Calculated properties

Calculations on LuInSe2 [Cm] with HSE06 hybrid DFT yield a volume per atom of 27.9 Å³ per atom. Calculations on Ba2BiInS5 [Cmc2_1] with PET-MAD-S 1.6 (machine-learned potential) yield a volume per atom of 27.8 Å³ per atom. When Ba2BiInS5 (Cmc21) is measured, the volume is 27.36 Å³/atom (293 K, diffraction). With r2SCAN+D3(BJ)-ATM, we obtain for ordered NbS1.25Se0.75 [Cm] a volume per atom of 20.9 Å³ per atom. With DFT (PBEsol), we obtain for LuInNb2O8 [Cm] a volume per atom of 14.4 Å³ per atom. Calculations on Cu2SO [Fmmm] with DFT-LDA yield a volume per atom of 13.5 Å³ per atom. Calculations on Zr3Te4Se2 [Cm] with r2SCAN+rVV10 yield a volume per atom of 29.4 Å³ per atom. With HSE06 hybrid DFT, we obtain for Ti3Mo [Imma] a volume per atom of 16.5 Å³ per atom. With DFT (PBEsol), we obtain for Mg3AuN [Pm-3m] a volume per atom of 15.1 Å³ per atom.